DFT results

compound & symmetry & method & result & expt. \\
\hline
IrPd3In4 & P4/mmm & r²SCAN & permittivity at 633 nm (ε1) -2.5; permittivity at 633 nm (ε2) 9.7 & - \\
LaCoB3O7 & Cmme & r2SCAN+U & mean spins with what they induce (Co) 3 μB & - \\
CsWF7 & Pa-3 & r²SCAN & nearest neighbours (W–F) 1.88 Å; nearest neighbours (Cs–F) 3.07 Å & - \\
RbTl2Br4 & P2/m & r2SCAN+rVV10 & magnetic moment 0.00 μB per atom & - \\
VRhH & P4/mmm & r²SCAN & interband ε2 (0.5 eV) 30; interband ε2 (0.75 eV) 31; interband ε2 (1 eV) 29; interband ε2 (1.25 eV) 36; interband ε2 (1.5 eV) 46; interband ε2 (2 eV) 35 & - \\
clinohedrite (CaZnSiO4·H2O) & - & r²SCAN & elastic constant (C46) -2.2 GPa & - \\
NiClF3 & P1 & r2SCAN+U+rVV10 & hole mass (at 15° from the normal to the ab plane) 6.0 m_e; hole mass (at 18° from b) 12 m_e; hole mass (at 12° from the normal to the bc plane) 41 m_e & - \\
KSr2NpCl8 & P2/m & r2SCAN+U & sizes of spin moments (with spin-orbit coupling, Np) 3.58 μB; net spin moment (with spin-orbit coupling) 3.88 μB per formula unit & - \\
V2AuGa & P4/mmm & r²SCAN & mean spins with what they induce (V) 1.82 μB & - \\
KY3F10 & Fm-3m & r²SCAN & electrons per atom (filled shells, K 3p) 6.0; band centre from the valence band top (filled shells, K 3p) -9.28 eV; electrons per atom (filled shells, Y 4d) 0.9; band centre from the valence band top (filled shells, Y 4d) -2.19 eV; electrons per atom (filled shells, F 2p) 5.6; band centre from the valence band top (filled shells, F 2p) -1.37 eV & - \\
Ca2SnBr6 & P-31m & r2SCAN+rVV10 & field gradient Vzz (Ca) 0.67 ×10²¹ V/m²; field gradient's asymmetry (Ca) 0.00; quadrupole coupling size (Ca) 0.660 MHz; highest NQR line (Ca) 0.141 MHz; field gradient Vzz (Sn) 2.30 ×10²¹ V/m²; field gradient's asymmetry (Sn) 0.00 & - \\
C12H12Br6N6Re & P-1 & r2SCAN+rVV10 & volume 13.3 Å³ per atom & volume 13.48 Å³/atom (287 K, diffraction) \\